{"formula": "VN", "sg": "Fm-3m", "xc": "DFT (r2SCAN)", "cell volume per atom [Å3/atom]": 8.6, "experiment": "volume 8.79 Å³/atom (diffraction)"}